formula, symmetry, case, method, remark, result, experiment
PbSrSn2O6, P4/mmm, -, PBEsol, doubtful, directionally averaged hole effective mass (harmonic mean) 1.311 m_e, -
Zn4SnSiO8, F-43m, -, rigid-ion Morse (force field), without LO-TO splitting, highest-frequency Γ mode without LO–TO splitting 918 cm-1, -
Rb2CaH4, I4/mmm, -3% biaxial strain in the (110) plane, r2SCAN, -, atomic volume 20 Å3/atom, unstrained Rb2CaH4 (I4/mmm): volume 21.43 Å³/atom (diffraction)
WC, Fm-3m, "-1.5% biaxial strain in the (110) plane, other dimensions held", PBEsol, without LO-TO splitting, highest-frequency Γ mode without LO–TO splitting 487 cm-1, -